Within PET-MAD-S 1.6+D3(BJ) (machine-learned potential), Mg3Zn2CdO6 (Pm, monoclinic) (-1.6% strain applied along the [010] axis) is found to have a volume of 12.3 Å³/atom.

Within MS2, RuNiGe2 (P4/mmm, tetragonal) (-1.5% equibiaxial strain in (001)) is found to have a density of states within about 0.2 eV of the Fermi level of 0.420 states/eV per atom.

Within DFT (PBE), tetragonal barium titanate (P4mm, tetragonal) (under an applied pressure of 4 GPa) is found to have a computed band gap of 1.83 eV. When BaTiO3 (P4mm) is measured, the band gap is 3.3 eV (n-type).

Within PET-OMat-S (machine-learned potential), TaNbWC3 (I4mm) is found to have a bulk modulus of 309 GPa.

Within DFT-LDA, ZnO (P42/mnm) is found to have a volume of 12.0 Å³/atom. Experimentally, ZnO (P63mc) has a volume of 11.90 Å³/atom (298 K, diffraction).

Within HSE06 hybrid DFT, ZrHf2S4Se2 (P3m1, trigonal) is found to have a computed smallest direct gap of 1.999 eV.

An atomically thin sheet of GeSn3O4 was studied in DFT (PBE), where its electron affinity equals 2.64 eV.

KScHf2O6 (Amm2) was studied in SCAN, where its computed band gap equals 3.90 eV.

Within DFT (PBEsol), CdZnTe2 (P3m1, trigonal) (remark: doubtful) is found to have a mean electronic relative permittivity of 9.002 and a long-wavelength refractive index (mean over directions) of 3.000.

Within HSE06 hybrid DFT, BaBiO2I (Cmcm, orthorhombic) is found to have a computed band gap of 3.95 eV.

Within SevenNet-l3i5 (machine-learned potential), EuPb3 (P4/mmm, tetragonal) is found to have a formation energy of -0.38 eV/atom. Experimentally, EuPb3 (AuCu3 type, Pm-3m) has a formation enthalpy of -41.94 kcal/mol (298 K, DTA).

CoAg2Al3 (P3m1, trigonal) (non-spin-polarized) was studied in WC (remark: doubtful: it includes the strain energy of another functional's geometry), where its energy relative to the ferromagnetic start equals 30.73 meV per Co atom.

Within DFT-LDA, B2 MnPd is found to have a density of states within about 0.4 eV of the Fermi level of 0.631 states/eV per atom and a largest spin moment on one atom of 3.779 μB. Measurements on MnPd (P4/mmm) find an ordered moment of 4.4 μB (for Mn, neutron diffraction).

manganese phosphorus trisulfide (MnPS3) (C2/m, monoclinic) was studied in rev-vdW-DF2, where its mean distance from the S site to its first shell of neighbours equals 2.281 Å.

Within PET-OMat-S (machine-learned potential), YSc4GaN6 (Cm, monoclinic) is found to have a volume of 11.9 Å³/atom.

HfVO4 (P-4m2, tetragonal) was studied in DFT (PBE), where its density equals 7.800 g/cm³, its lattice constant a equals 3.476 Å, its lattice constant c equals 5.169 Å and its mean distance from the V site to its 4 nearest neighbours equals 1.952 Å.